{"compound": "Y2Cl3", "space_group": "C2/m", "method": "HSE06@PBE", "calculated smallest direct gap [eV]": 1.363, "experiment": "optical gap 1.14 eV (at room temperature, from optical reflectance, on a pressed powder)"}
{"compound": "wurtzite SiGe", "space_group": "P63mc", "system": "+2% biaxial strain in the (0001) plane", "method": "HSE", "calculated smallest direct gap [eV]": 0.745}